DFT results

crystal & space group & system & functional & result & measured \\
\hline
tetragonal Hf1 Nb1 O4 & No. 115 & -3.6% uniaxial strain along [110] & DFT-PBE & a-axis lattice constant 3.541 angstrom; c lattice constant 5.192 angstrom; crystallographic density D$_{x}$ 8.568 g/cm^3; average nearest-neighbor distance ⟨d$_{NN}$⟩ 2.037 angstrom; shortest Hf nearest-neighbour distance 2.046 angstrom; maximum distance from Hf to its first-shell neighbors 2.046 angstrom & - \\
Hf3TiN4 & Cmmm & - & r2SCAN+D3(BJ)-ATM & bulk modulus B$_{0}$ 280 GPa & - \\
monoclinic Ga1 K2 Li3 O4 & No. 14 & +1.6% biaxial strain in the (001) plane & GLLB-SC & computed E$_{gap}$ 6.70 eV & - \\
trigonal Al1 As2 In5 P4 & No. 156 & -3% biaxial strain in the (0001) plane & MACE-MPA-0 (machine-learned potential) & strain energy per atom 21.25 meV atom⁻¹; average in-plane stress (tensile positive) -4.445 GPa & - \\
PbCd3Se2Te2 & Pm & - & HSE06@PBE & computed direct band gap 1.634 eV & - \\
monoclinic Co1 Ni3 Si8 & No. 12 & +1% uniaxial strain along [010] & DFT-PBEsol & a-axis lattice constant 12.55 angstrom; length of lattice vector b 3.830 angstrom; c lattice constant 6.520 angstrom; crystallographic density D$_{x}$ 4.953 g/cm^3; average nearest-neighbor distance ⟨d$_{NN}$⟩ 2.302 angstrom; shortest Si nearest-neighbour distance 2.288 angstrom & - \\
monoclinic Nb2 O10 Zr3 & No. 12 & -2.4% uniaxial strain along [100], other dimensions held & DFT-PBEsol & average nearest-neighbor distance ⟨d$_{NN}$⟩ 2.128 angstrom; shortest O nearest-neighbour distance 2.103 angstrom; maximum distance from O to its first-shell neighbors 2.552 angstrom & - \\
trigonal Mg1 Pb1 Se2 & No. 156 & on the lattice of PbCdSe2 & DFT-PBE & average nearest-neighbor distance ⟨d$_{NN}$⟩ 2.736 angstrom; average distance from the Mg site to its 4 nearest neighbors 2.670 angstrom & - \\
orthorhombic K1 O6 Pb2 Sc1 & No. 38 & at 8 GPa & DFT (r2SCAN) & maximum distance from Pb to its first-shell neighbors 2.179 angstrom; change in cell volume -6.840 % & - \\
RbSrBi & Imm2 & - & PET-MAD-S 1.6 (machine-learned potential) & Hill-averaged shear modulus G$_{H}$ 9.93 GPa; Hill Young's modulus E$_{H}$ 25.13 GPa; Poisson's ratio (Hill) 0.266; v$_{L}$ (polycrystal) 2.523 km/s; transverse wave speed c$_{T}$ in a polycrystalline solid 1.426 km/s; Debye temperature from elastic constants 134.4 K & - \\
Be2GaN2Cl & P-6m2 & on the lattice of Be2LuN2Cl & DFT-PBE & average nearest-neighbor distance ⟨d$_{NN}$⟩ 1.998 angstrom; average distance from the Ga site to its 6 nearest neighbors 2.281 angstrom & - \\
trigonal Cd1 S4 Se2 Zn5 & No. 156 & - & DFT-PBE & Debye temperature from elastic constants 290.7 K & - \\
hexagonal Al1 C2 Mo3 & No. 194 & - & AM05 & computed E$_{gap}$ 0.00 eV & - \\
PtPdSnSi & Pmc21 & - & PET-OMat-S (machine-learned potential) & volume 17.9 A^3/atom & - \\
cubic Co1 Ni1 Si1 & No. 216 & - & DFT-PBEsol & net spin moment 0.38 μB/atom & - \\
rutile iron(II) fluoride & - & - & DFT-PBEsol & volume 12.0 A^3/atom & volume = 12.17 Å³/atom (diffraction) \\